c-Si | WC | average volume per atom 20.4 Å^3/atom; vs experiment: volume = 20.02 Å³/atom (298 K, diffraction)
Cd3SeTe2(11-20) surface [P3m1], 8.9-Å-thick slab | HSE06 | calculated minimum vertical band gap 2.274 eV
ZnCd2S2Se(100) surface [Imm2], 8.1-Å-thick slab | GGA-PBEsol | CBM depth below vacuum 4.20 eV
Al2CTe(11-20) surface [R3m], 3.6-Å-thick slab | HSE06 | ionization potential (IP) 5.50 eV
HfZrSi2Se2 [P4mm] | GGA-PBE | highest Γ-point phonon frequency of the simulation cell 392.4 1/cm
Si3Ge2Sn [P3m1], Al substituting for Si (next to 3 Si and 1 Sn), 1 in 12 | r²SCAN (remark: doubtful: it includes the strain energy of another functional's geometry) | substitutional energy -0.04 eV
ordered Ga0.5Al0.5P [P-4m2], magnesium at the gallium position (MgGa), 1 of 8 replaced | GGA-PBEsol | lattice constant a 3.872 Å | unit cell dimension c 5.470 Å | mean dopant-site bond length (CN = 4) 2.484 Å | change in average atomic volume 1.080 %
NiRu [P4/mmm], (110) surface, 7.2 Å film | GGA-PBEsol | surface energy per unit area 2.95 J/m2
AlInS3 [P6_3/mmc] | HSE06@PBE | calculated largest energy gap near the Fermi level 2.179 eV | calculated HOMO-LUMO gap 2.179 eV
alpha-PbF2(001) surface, 11.5-Å-thick slab | GGA-PBE | ionization potential (IP) 6.55 eV
SnPbSeTe(11-20) surface [R3m], 8.8-Å-thick slab | GGA-PBEsol | calculated minimum vertical band gap 0.783 eV
ordered FeGe0.5Si0.5(100) surface [P2_1], 9.1-Å-thick slab | GGA-PBE | work function Φ 4.40 eV